Q: What does DFT-HSE06 give for a (100) film of V₂WSi₂ (vanadium tungsten silicide) (with a thickness of about 10 Å, orientation given in the ordered crystal's own axes)?
A: The computed band gap E_g is 0.00 eV.

Q: What does SOGGA give for intermetallic Sr₄ZnIn₃ (P4/mmm)?
A: The computed band gap E_g is 0.00 eV.

Q: What does v2-sregTM give for a (101̄0)-oriented surface of Zr₂N (zirconium nitride) (P3̄m1) (film thickness 8.5 Å)?
A: The computed band gap E_g is 0.00 eV.

Q: What does DFT-PBEsol give for a (100) film of CsBi₂F₇ (cesium bismuth fluoride) (thickness ≈ 7 Å, indices referred to the ordered cell, H substituted for the outermost F)?
A: The computed band gap E_g is 3.53 eV.

Q: What does HSE12s+SOC give for a (110)-oriented surface of L21 HfNi₂Al (film thickness 6.4 Å)?
A: The computed band gap E_g is 0.00 eV.
In the lab, bulk HfNi2Al (Heusler, Fm-3m) shows a band gap of 0 eV (a metal, no gap).

Task: estimate the PBE0-1/3 result for BaSrCa₄P₂Sb₂ (I4mm).
Answer: computed band gap E_g 3.34 eV

Q: What does HISS give for Cd₅S₂Se₂Te (Cm)?
A: The computed band gap E_g is 1.57 eV.

Q: What does DFT-PBEsol give for Sr₄Au₄BiSb (strontium gold bismuth antimonide) (P4/m)?
A: The computed band gap E_g is 0.00 eV.

Q: What does DFT-HSE06 give for intermetallic Rh₂ZnSn₄ (R3̄m)?
A: The computed band gap E_g is 0.00 eV.

Q: What does SG4 give for the (010) surface of Nb5Mo (Cmmm) (13.7 Å film)?
A: The computed band gap E_g is 0.00 eV.

Q: What does DFT-PBEsol give for ordered In₀.₂Ga₀.₈As (I4̄m2) (remark: doubtful: the gap is so narrow that the bands may be crossed or inverted)?
A: The computed band gap E_g is 0.14 eV.
In experiments on In0.2Ga0.8As (alloy, F-43m), the band gap is 1.13 eV (film, 300 K, direct, epitaxial single crystal on (100) GaAs, n = 1e17 to 1e18 cm-3, electroreflectance).

Task: estimate the r2SCAN+SOC result for Nb₅C₂ (niobium carbide) (C2/c).
Answer: computed band gap E_g 0.00 eV

Task: estimate the rev-vdW-DF2 result for a (100)-oriented surface of intermetallic TiBi₂ (Fddd) (film thickness 7.2 Å).
Answer: computed band gap E_g 0.00 eV

Q: What does HSE12 give for Bi3CuSiSe7 (P63)?
A: The computed band gap E_g is 2.18 eV.

Q: What does GW (G0W0 from PBE) give for a (110)-oriented surface of antifluorite dilithium oxide (film thickness 4.9 Å) (remark: doubtful)?
A: The computed band gap E_g is 5.67 eV.
Experiment gives bulk Li2O (Fm-3m) a band gap of 8.0 eV.

Task: estimate the HSE12s result for the (010) surface of YNiZn3 (P21/m) (8.0 Å film).
Answer: computed band gap E_g 0.00 eV

Task: estimate the DFT-PBEsol result for intermetallic HfAuAl (P6̄m2).
Answer: computed band gap E_g 0.00 eV

Q: What does HISS give for a (100)-oriented surface of intermetallic Ag₄In₅ (C2/m) (film thickness 10.0 Å)?
A: The computed band gap E_g is 0.00 eV.

Task: estimate the WC result for the (001) surface of VGe (P213) (9.6 Å film).
Answer: computed band gap E_g 0.00 eV

Q: What does DFT-HSE06 give for a (110)-oriented surface of Ba₄PbAt₄ (C2/m) (film thickness 9.6 Å)?
A: The computed band gap E_g is 0.83 eV.

Task: estimate the HISS result for the (100) surface of CaRh2GaSi (P4/nmm) (8.2 Å film).
Answer: computed band gap E_g 0.00 eV

Task: estimate the r2SCAN+SOC result for the (100) surface of BaZnAlSi2 (I-4m2) (6.7 Å film).
Answer: computed band gap E_g 0.00 eV

Q: What does DFT-PBEsol give for a (110)-oriented surface of intermetallic Nb₃Rh (Fm3̄m) (film thickness 6.8 Å)?
A: The computed band gap E_g is 0.00 eV.
Experimentally, bulk Nb3Rh (Pm-3n) has a band gap of 0 eV (a metal, no gap).

Q: What does DFT (LDA) give for a (101̄1)-oriented surface of potassium trifluorostannate(II) (R3̄) (film thickness 16.0 Å)?
A: The computed band gap E_g is 3.66 eV.

Q: What does DFT-HSE06 give for a (110) film of intermetallic Hf₂RhZn (thickness of about 9 Å, with substitution of the outermost Rh by Cu)?
A: The computed band gap E_g is 0.00 eV.

Q: What does r2SCAN+SOC give for the (110) surface of Ag4CuZn5 (P4/mmm) (4.2 Å film)?
A: The computed band gap E_g is 0.00 eV.

Task: estimate the DFT-HSE06 result for a (110) film of intermetallic LaScAgGa (thickness of about 13 Å, with substitution of the outermost Ga by Al).
Answer: computed band gap E_g 0.00 eV

Task: estimate the DFT-HSE06 result for intermetallic Ra₂ZnBi₂ (Ibam).
Answer: computed band gap E_g 0.83 eV

Task: estimate the DFT-r2SCAN result for a (110)-oriented surface of ordered Ga₀.₇Al₀.₃ (C2/m) (film thickness 15.3 Å).
Answer: computed band gap E_g 0.00 eV

Task: estimate the DFT-HSE06 result for the (010) surface of TiTaW2 (Imm2) (9.0 Å film).
Answer: computed band gap E_g 0.00 eV

Q: What does DFT-HSE06 give for a (100)-oriented surface of intermetallic Ba₂Cu₄Zn₅ (C2/m) (film thickness 15.3 Å)?
A: The computed band gap E_g is 0.00 eV.

Task: estimate the DFT-HSE06 result for intermetallic CaMg₂Cu₂ (I4/mmm).
Answer: computed band gap E_g 0.00 eV